DFT (PBEsol) run on Pt2AgZn [Pmmm], neutral Zn-on-Pt antisite, under +1% of biaxial strain in the (100) plane ({100} on the underlying tetragonal axes), 32-atom cell finished: density of states N(E) averaged over approximately EF ± 0.4 eV = 0.336 states/eV per atom
DFT (PBE) run on Ti₂NbAl₃ [P3̄m1] finished: density of states N(E) averaged over approximately EF ± 0.4 eV = 0.674 states/eV per atom
DFT (PBEsol) run on AlBSb2 [R3m], neutral B vacancy, 28-atom cell (remark: doubtful) finished: density of states N(E) averaged over approximately EF ± 0.4 eV = 0.188 states/eV per atom
LAK run on ordered W₀.₂₅Mo₀.₇₅C [Pmm2], V_Mo× (site 2 of 2), 32-atom cell finished: density of states N(E) averaged over approximately EF ± 0.4 eV = 0.277 states/eV per atom
r2SCAN meta-GGA run on HfTiN [Cmmm] finished: density of states N(E) averaged over approximately EF ± 0.4 eV = 0.437 states/eV per atom
r2SCAN meta-GGA run on ordered TiSi₀.₅Ge₀.₅ [P2/m], V_Ti×, 24-atom cell finished: density of states N(E) averaged over approximately EF ± 0.4 eV = 0.615 states/eV per atom
DFT-LDA run on CdAsTe3 [C2/m] finished: density of states N(E) averaged over approximately EF ± 0.4 eV = 0.316 states/eV per atom
BLYP run on rhombohedral BiFeO3 [R3c] (remark: not the ground state) finished: density of states N(E) averaged over approximately EF ± 0.4 eV = 0.627 states/eV per atom, spin polarisation near the Fermi level = -52.96 %, largest atomic spin magnetic moment = 3.122 μ_B; vs observed: ordered moment = 3.9 μB (for Fe, give or take 0.2, including the spin that spreads onto neighbouring oxygen, at 5 K, by inelastic neutron scattering, on a single crystal)
DFT (PBE) run on moncheite (PtTe₂), V_Pt×, 27-atom cell finished: density of states N(E) averaged over approximately EF ± 0.4 eV = 0.450 states/eV per atom
r2SCAN meta-GGA run on LuScPt2Bi2 [R3m], Au substituting for Pt (next to 4 Bi, 3 Lu and 1 Sc), 1 in 8 (remark: doubtful) finished: density of states N(E) averaged over approximately EF ± 0.4 eV = 0.179 states/eV per atom
WC run on KPbP [Imma] (remark: doubtful) finished: density of states N(E) averaged over approximately EF ± 0.4 eV = 0.270 states/eV per atom
r2SCAN meta-GGA run on Zr₂CS MAX phase [P6₃/mmc], Hf_Zr, 6.25% Hf finished: density of states N(E) averaged over approximately EF ± 0.4 eV = 0.228 states/eV per atom